Computed values

Sr2Ca2SbBiO (I4mm), +2% uniaxial strain parallel to [001]; r²SCAN+D4+SOC; calculated E_g: 0.76 eV
Na3ClF2 (P-3m1); HSE06; calculated E_g: 5.36 eV
ordered Cs0.5K0.5AgO2 (C2), ε_biax = -1% in the (001) plane; B3PW91; calculated E_g: 3.14 eV
ordered BeTe0.75Se0.25 (Amm2), ε_biax = +1% in the (010) plane; AM05; calculated E_g: 1.78 eV
GaPdZr (P-6m2); r2SCAN; calculated E_g: 0.00 eV
IrNaF6 (R-3), +3% uniaxial strain parallel to [1-100]; HSE06; calculated E_g: 1.83 eV
Be4CdS2Se3 (Imm2), under uniaxial strain of +3% in the [010] direction, other dimensions fixed; PBEsol; calculated E_g: 1.97 eV
Co3IrNb2 (R-3m), lattice fixed to that of Zr2IrCo3; HISS; calculated E_g: 0.00 eV
Cs2GeCl2Br2 (I4/mmm); HSE06; calculated E_g: 2.28 eV
Mo2ZrB2 (I4/mmm), lattice fixed to that of ZrV2B2; PBEsol; calculated E_g: 0.00 eV
ScYO3 (R32); HSE06; calculated E_g: 6.20 eV [experimental value: ScYO3 (phase not stated): band gap = 5.8 eV (film, co-sputtered on Ge)]
Cd3Zn4Se7 (R3m), -1% biaxial strain in the (0001) plane; HSE06; calculated E_g: 1.70 eV
PbFe (Cmmm); HISS; calculated E_g: 0.00 eV
InYN2 (I4_1/amd), lattice fixed to that of ScInN2; PBEsol; calculated E_g: 1.84 eV
CoFeNb10 (I4/mmm); r2SCAN; calculated E_g: 0.00 eV
cubic BAs (F-43m); GAM; calculated E_g: 1.45 eV [experimental value: band gap = 1.82 eV (cubic (zinc blende), single crystal, 300 K, UV-visible absorption)]
PdNaCsH2 (I4mm), ε_biax = +1.5% in the (001) plane, all other strains zero; HSE06; calculated E_g: 0.86 eV
GaIrRuMg (F-43m); r²SCAN+SOC; calculated E_g: 0.00 eV
CdSrS2O8 (P-3m1); RS-DDH; calculated E_g: 8.20 eV
2H-GaP, ε_biax = -0.75% in the (11-20) plane; HSE06; calculated E_g: 2.07 eV [experimental value: GaP (P63mc): band gap = 2.19 eV (nanostructure, film, 10 K, photoluminescence excitation)]
Sb2ScAlO6 (R3m), under +2.25% shear between [1-100] and [0001]; HSE06; calculated E_g: 4.35 eV
Bi3AsSe6 (R3m); HISS; calculated E_g: 0.68 eV
Cd3InAlS6 (R3m), on the lattice of Zn3InAlS6; evGW0@r²SCAN; calculated E_g: 0.94 eV
MgCdSTe (P3m1), +1% uniaxial strain along [0001]; HSEsol; calculated E_g: 1.43 eV